DFT (PBE) gives a gallium atom occupying a beryllium lattice site (GaBe) in B2 CoBe (1 in 16) a unit-cell parameter a of 2.614 Å, an average of the 8 shortest interatomic distances from the doping site of 2.344 Å and a relative change in volume per atom of 2.685 %.
DFT (PBE) predicts that a nitrogen atom occupying a carbon lattice site (NC) (site 1 of 5) in SnC [P3m1] (6.67% N) has a unit-cell parameter a of 3.601 Å, a lattice constant c of 14.71 Å, an average of the 4 shortest interatomic distances from the doping site of 2.228 Å and a relative change in volume per atom of 0.480 %.
DFT (r2SCAN) predicts that SnZrBa2O6 [P4/mmm] has a unit-cell parameter a of 5.884 Å and a lattice constant c of 4.188 Å.
DFT (r2SCAN) gives a tantalum atom occupying a tin lattice site (TaSn) in SnGe2O6 [C2] (1 in 4) a unit-cell parameter a of 9.378 Å, a unit-cell edge length b of 4.950 Å, a lattice constant c of 5.843 Å, an average of the 4 shortest interatomic distances from the doping site of 1.848 Å and a relative change in volume per atom of 2.459 %.
PBE+D3(BJ) gives WMoS4 [P-6m2] (under +2% of biaxial strain in the (0001) plane) a unit-cell parameter a of 3.213 Å and a lattice constant c of 12.02 Å.
DFT (PBEsol) gives In6N5P [P3m1] a unit-cell parameter a of 3.615 Å and a lattice constant c of 17.89 Å.
DFT (r2SCAN) gives V4NbSi3 [I4/mcm] a unit-cell parameter a of 9.497 Å, a lattice constant c of 4.821 Å, a calculated density of 5.819 g/cm3, a mean NN distance of 2.453 Å and an average bond length from Nb to its 6 closest atoms of 2.558 Å.
DFT (r2SCAN) predicts that a fluorine atom occupying an oxygen lattice site (FO) in ferroelectric NbLiO3 (1 in 24) has a unit-cell parameter a of 5.147 Å, a lattice constant c of 13.90 Å, an average of the 4 shortest interatomic distances from the doping site of 2.194 Å and a relative change in volume per atom of 0.564 %.
DFT (PBE) gives FeSi-type AlPt a unit-cell parameter a of 4.915 Å, a calculated density of 12.42 g/cm3, a mean NN distance of 2.622 Å and a minimum nearest-neighbour distance of 2.622 Å. Experimentally, it has a = 4.863 Å (FeSi type, powder XRD with LaB6 standard) and a density of 12.8 g/cm³ (X-ray).
DFT (PBEsol) gives a boron atom occupying a germanium lattice site (BGe) in GeSi2C2Sn [P3m1] (1 in 4) a unit-cell parameter a of 3.431 Å, a lattice constant c of 8.615 Å, an average of the 3 shortest interatomic distances from the doping site of 1.961 Å and a relative change in volume per atom of -4.606 %.
DFT (PBE) gives GaScN2 [P4/mmm] a unit-cell parameter a of 3.116 Å, a lattice constant c of 4.441 Å, a calculated density of 5.496 g/cm3, a mean NN distance of 2.203 Å and an average bond length from Ga to its 6 closest atoms of 2.209 Å.
DFT (PBE) predicts that a (001)-oriented slab of LuN (about 10 Å thick) has a unit-cell parameter a of 3.361 Å, a mean NN distance of 2.293 Å and an out-of-plane distance between the outermost atoms of 7.003 Å.
DFT (PBEsol) predicts that a germanium atom occupying an indium lattice site (GeIn) in spinel In2ZnO4 (12.5% Ge) has a unit-cell parameter a of 8.884 Å, an average of the 6 shortest interatomic distances from the doping site of 1.976 Å and a relative change in volume per atom of -1.130 %.
DFT (PBE) predicts that a germanium atom occupying a bismuth lattice site (GeBi) in BiAgK2 [Cmcm] (12.5% Ge) has a unit-cell parameter a of 10.67 Å, a unit-cell edge length b of 8.491 Å, a lattice constant c of 6.468 Å, an average of the 2 shortest interatomic distances from the doping site of 2.579 Å and a relative change in volume per atom of -1.121 %.
DFT (PBE) gives a gallium atom occupying a tin lattice site (GaSn) in SnHfS4 [I-4] (1 in 5) a unit-cell parameter a of 5.984 Å, a lattice constant c of 10.31 Å and a relative change in volume per atom of -2.126 %.
DFT (PBE) predicts that Cd2SSe [P3m1] has a unit-cell parameter a of 4.294 Å, a lattice constant c of 7.010 Å, a calculated density of 4.983 g/cm3, a mean NN distance of 2.602 Å and a minimum nearest-neighbour distance of 2.574 Å.
DFT (r2SCAN) predicts that ZnMgTe2 [P-4m2] has a unit-cell parameter a of 4.428 Å and a lattice constant c of 6.340 Å.
DFT-LDA gives an iron atom occupying a titanium lattice site (FeTi) in Mo4W2TaTi [R-3m] (1 in 4) a unit-cell parameter a of 4.413 Å, a lattice constant c of 21.61 Å, an average of the 8 shortest interatomic distances from the doping site of 2.669 Å and a relative change in volume per atom of -0.681 %.
DFT (r2SCAN) predicts that a barium atom occupying an actinium lattice site (BaAc) in InAc3 [P63/mmc] (1 in 18) has a unit-cell parameter a of 7.746 Å, a lattice constant c of 5.968 Å, an average of the 12 shortest interatomic distances from the doping site of 3.846 Å and a relative change in volume per atom of 0.453 %.
DFT (PBEsol) gives HfTiGe2Si2 [F222] a unit-cell parameter a of 4.990 Å, a unit-cell edge length b of 8.542 Å and a lattice constant c of 8.831 Å.
r2SCAN+rVV10 predicts that Cl substituting for Se (site 2 of 4) in Nb2WMoSe8 [Pmm2] (1 in 16) has a unit-cell parameter a of 3.372 Å, a unit-cell edge length b of 13.02 Å, a lattice constant c of 5.840 Å, an average of the 3 shortest interatomic distances from the doping site of 2.576 Å and a relative change in volume per atom of -0.583 %.
DFT (r2SCAN) predicts that zinc-blende CuO has a unit-cell parameter a of 4.470 Å.
r2SCAN+rVV10 predicts that GeIn2Te4 [R-3m] has a unit-cell parameter a of 4.245 Å, a lattice constant c of 40.58 Å, a calculated density of 6.393 g/cm3, a mean NN distance of 2.906 Å and a mean layer spacing of 13.53 Å.
DFT (PBE) gives ScAl3O6 [R3] a unit-cell parameter a of 4.959 Å and a lattice constant c of 13.36 Å.
PBE+D3(BJ) predicts that Mo4S7Se [Cm] has a unit-cell parameter a of 24.99 Å, a unit-cell edge length b of 3.165 Å, a lattice constant c of 5.479 Å and a cell angle beta (conventional cell) of 102.6 °.
DFT (PBE) gives CaN2 [I4/mmm] a unit-cell parameter a of 3.614 Å, a lattice constant c of 5.965 Å, a calculated density of 2.903 g/cm3, a mean NN distance of 1.622 Å and a minimum nearest-neighbour distance of 1.256 Å. Measurements on it find a = 3.575, c = 5.984 Å (298 K, powder X-ray diffraction).
PBE+D3(BJ) gives ZrSeTe [R3m] a unit-cell parameter a of 3.760 Å, a lattice constant c of 19.87 Å, a calculated density of 6.100 g/cm3, a mean NN distance of 2.767 Å and a mean layer spacing of 6.622 Å.
DFT (PBE) predicts that an arsenic atom occupying a selenium lattice site (AsSe) (site 2 of 6) in Cd2MgSe3 [P3m1] (1 in 18) has a unit-cell parameter a of 4.329 Å, a lattice constant c of 21.31 Å, an average of the 4 shortest interatomic distances from the doping site of 2.627 Å and a relative change in volume per atom of -0.086 %.
DFT (r2SCAN) gives Zn2MgO3 [Imm2] a unit-cell parameter a of 3.235 Å, a unit-cell edge length b of 9.670 Å and a lattice constant c of 4.539 Å.
DFT (PBEsol) gives Ag substituting for Si (site 1 of 2) in SiO2 [I-4m2] (20% Ag) a unit-cell parameter a of 7.212 Å, a lattice constant c of 13.96 Å, an average of the 4 shortest interatomic distances from the doping site of 1.990 Å and a relative change in volume per atom of 14.40 %.
DFT (PBEsol) gives Ag substituting for Pb (site 2 of 2) in Pb3ZrTi2O9 [Pmm2] (1 in 6) a unit-cell parameter a of 3.983 Å, a unit-cell edge length b of 11.92 Å, a lattice constant c of 4.149 Å and a relative change in volume per atom of -1.191 %.
DFT (PBEsol) gives orthorhombic LuLaO3 a unit-cell parameter a of 5.980 Å, a unit-cell edge length b of 8.325 Å and a lattice constant c of 5.783 Å.